We ran r2SCAN on Be$_{3}$ScO$_{3}$F$_{3}$ (R3) and found that its density is 3.16 g/cm³ and its cohesive energy is 6.01 eV/atom.
When nickel stannate (R-3) is calculated with r2SCAN+rVV10, the density is 6.81 g/cm³, the energy above competing phases is 64 meV/atom and the cohesive energy is 4.98 eV/atom.
When Sn$_{2}$IrO$_{6}$ (P4$_{2}$/mnm) is calculated with r2SCAN (remark: the magnetic order is undecided), the net magnetic moment is 0.0 μB/atom.
We ran HSE06 on SrGe$_{2}$O$_{5}$ (Pbam) and found that its calculated band gap is 4.2 eV.
When Ba$_{2}$ZnGa$_{7}$ (P-4m2) is calculated with r2SCAN, the volume is 22 Å³/atom.
We ran r2SCAN+rVV10 on ThTc$_{3}$C (Pm-3m) and found that its net magnetic moment is 0.0 μB/atom.
We ran Boltzmann equation in the hybrid HSE06 on K$_{2}$YHf$_{2}$O$_{2}$N$_{3}$ (R-3m) (temperature: 300) and found that its mean lattice thermal conductivity at 300 K by the Boltzmann equation in HSE06 is 9.96 W/(m K), its lattice thermal conductivity in HSE06 at 300 K in the worst direction is 2.48 W/(m K), its ratio of the lattice thermal conductivity in HSE06 at 300 K in the best direction to that in the worst is 5.5, its mean width of the phonons, as a share of their frequency, in HSE06 at 300 K is 1.4 % and its share of the lattice thermal conductivity that is tunnelling between modes at 300 K by the Boltzmann equation in HSE06 is 2.44 %.
We ran r2SCAN+U on MnV$_{2}$F$_{6}$ (C2/m) and found that its largest atomic moment is 4.26 μB, its magnetisation is 0.00 T and its lead of parallel spins over the best other order is -11 meV per magnetic atom.
When Co$_{4}$Cr$_{2}$O$_{9}$ (Pbcn) is calculated with r2SCAN, the largest atomic moment is 2.28 μB, the magnetisation is 0.00 T and the lead of parallel spins over the best other order is -35 meV per magnetic atom.
When Tl3TaSe4 (I-43m) is calculated with r2SCAN+rVV10, the density is 7.55 g/cm³ and the cohesive energy is 3.95 eV/atom.
We ran r2SCAN on Sc6As5Se (C2/m) and found that its product of λ and the phonons' mean square energy in r2SCAN is 95 meV² and its logarithmic mean energy of the phonons that couple in r2SCAN is 24.2 meV.
We ran r2SCAN, Reuss's bound at 300 K on Li6BeO4 (Pmmn) and found that its Reuss bulk modulus at 300 K by r2SCAN is 80.1 GPa.
We ran r2SCAN, from the optical spectrum on ErSiS (P3m1) and found that its plasma energy of the free electrons is 2.99 eV.
We ran r2SCAN on the (10-3) surface of Mg2HfZr3N6 (P-1) and found that its surface energy is 1.4 J/m2.
We ran r2SCAN+rVV10 on Ba2CeS4 (Pbam) and found that its volume is 30 Å³/atom.
We ran r2SCAN on ErPdHg (P-62m) and found that its resistivity at 300 K of a square wire 8 nm wide in r2SCAN is 53.0 μΩ cm.
When LaCdScO$_{4}$ (Pnma) is calculated with r2SCAN with independent particles and HSE06's gap, the Abbe number is 34.2.
We ran r2SCAN on MnCoRhGa (F-43m) and found that its net magnetic moment is 0.0 μB/atom. When MnCoRhGa (alloy, Fm-3m) is measured, the saturation moment per atom is 0.8475 μB (5 K, SQUID magnetometry).
We ran r2SCAN+rVV10 on the (20-1) facet of Sr$_{4}$Ge$_{3}$N$_{2}$ (P2$_{1}$/m) and found that its work function is 2.4 eV.
When YAlN$_{2}$ (P3$_{1}$21) is calculated with r2SCAN, the volume is 13 Å³/atom.
When Ba3Ti2O7 (Fmm2) is calculated with r2SCAN, the formation energy is -3.3 eV/atom.
When Ra6IrAg (R3) is calculated with r2SCAN, the density is 5.93 g/cm³, the cohesive energy is 2.48 eV/atom and the states at Fermi level is 0.342 per eV per atom.
We ran GW (G0W0 from r2SCAN) on Mg2GeO4 (Fd-3m) and found that its calculated band gap is 6.6 eV. Measurements on Mg2GeO4 (spinel, Fd-3m) find an optical gap of 5.1 eV (film, spectroscopic ellipsometry).
When SnF3 (P42/mcm) is calculated with r2SCAN+rVV10, the net magnetic moment is 0.0 μB/atom.